Computed values

| Formula | Symmetry | Theory | Average volume per atom [Å3/atom] | experiment |
|---|---|---|---|---|
| Ca6Ag2S | P2_1/c | DFT (r2SCAN) | 32 | - |
| Zr2FeIr | P4/mmm | DFT (r2SCAN) | 17 | - |
| RbKZrBr6 | P-31c | r2SCAN+rVV10 | 38 | - |
| Cs4CdZnPb2 | C2/m | DFT (r2SCAN) | 47 | - |
| Ta3VCr7Al | P3m1 | DFT (r2SCAN) | 14 | - |
| LaCu2Al | R-3m | DFT (r2SCAN) | 20 | - |
| CaIn4Ga2 | P4/nbm | DFT (r2SCAN) | 25 | - |
| Cu3AsSe4 | Pmn2_1 | DFT (r2SCAN) | 21 | - |
| Rb3Li2PbCl9 | P-3m1 | r2SCAN+rVV10 | 27 | - |
| CuPO4 | P2_1/c | DFT (r2SCAN) | 11 | - |
| LaSnS3 | Pnma | DFT (r2SCAN) | 23 | - |
| CsZn2CrI8 | R-3 | r2SCAN+U+rVV10 | 37 | - |
| BaAgScTe2Se | Cmcm | r2SCAN+rVV10 | 28 | - |
| Dy6Ni2Sn | Immm | DFT (r2SCAN) | 25 | - |
| La6Ni3Zn | P2_1/m | DFT (r2SCAN) | 28 | - |
| Tl2PdSe2 | Pbam | r2SCAN+rVV10 | 25 | - |
| Y3Ni4Zn4 | Immm | DFT (r2SCAN) | 17 | - |
| Ti6Ge2As | P-62m | DFT (r2SCAN) | 16 | - |
| Rh2FeSi | P4/mmm | DFT (r2SCAN) | 13 | - |
| Mg5Ag2 | C2/c | DFT (r2SCAN) | 20 | - |
| IrInH6 | C2 | r2SCAN+rVV10 | 10 | - |
| GdFe2Si2 | I4/mmm | DFT (r2SCAN) | 16 | - |
| Ti8VSn2 | Immm | DFT (r2SCAN) | 18 | - |
| C6H8CdI2N4 | C2/c | r2SCAN+rVV10 | 13 | volume = 14.04 Å³/atom (296 K, diffraction) |